Simulation summary

[PBE+D3(BJ)] TiSSe (P3m1, #156), Sb(Se) (site 2 of 3), 16.7% Sb: lattice parameter along the a axis = 3.399 Å, c lattice constant = 17.58 Å, average distance from the dopant site to its 3 nearest neighbors = 2.922 Å, relative change in mean atomic volume = 1.265 %
[PBEsol] Sr2NiTeO6 (I4/m, #87), Lu(Sr), 1 in 6 (remark: not the ground state): lattice parameter along the a axis = 5.561 Å, c lattice constant = 7.939 Å, average distance from the dopant site to its 8 nearest neighbors = 2.489 Å, relative change in mean atomic volume = 0.013 %
[PBEsol] cubic strontium fluoride (Fm-3m, #225), In(Sr), 1 in 8: lattice parameter along the a axis = 5.741 Å, average distance from the dopant site to its 8 nearest neighbors = 2.459 Å, relative change in mean atomic volume = -0.766 %
[PBE] Zr2SnSiO8 (I-4m2, #119), Ga(Si), 1 in 4: lattice parameter along the a axis = 6.799 Å, c lattice constant = 6.534 Å, average distance from the dopant site to its 4 nearest neighbors = 1.852 Å, relative change in mean atomic volume = 1.372 %
[r2SCAN] In2AlGaSb3As (P1, #1), Hg(In) (next to 1 As and 3 Sb), 1 in 8: lattice parameter along the a axis = 4.382 Å, cell parameter along the b axis = 7.644 Å, c lattice constant = 7.645 Å, average distance from the dopant site to its 4 nearest neighbors = 2.739 Å, relative change in mean atomic volume = -0.351 %
[PBE] Lu2TaNbO8 (P2, #3), P(O) (site 2 of 4), 1 in 16: lattice parameter along the a axis = 5.112 Å, cell parameter along the b axis = 6.050 Å, c lattice constant = 5.504 Å, ⟨dNN⟩ at the dopant site = 2.485 Å, relative change in mean atomic volume = 13.62 %
[r2SCAN] half-Heusler LiMgAs: lattice parameter along the a axis = 6.157 Å, ρ_calc = 3.021 g/cm³, mean NN distance = 2.666 Å, minimum distance between any two atoms = 2.666 Å [lab value: a = 6.183 Å (cubic MgAgAs type (C1b, half-Heusler), X-ray powder diffraction)]
[PBEsol] Na4MgAu (I422, #97): lattice parameter along the a axis = 7.827 Å, c lattice constant = 5.396 Å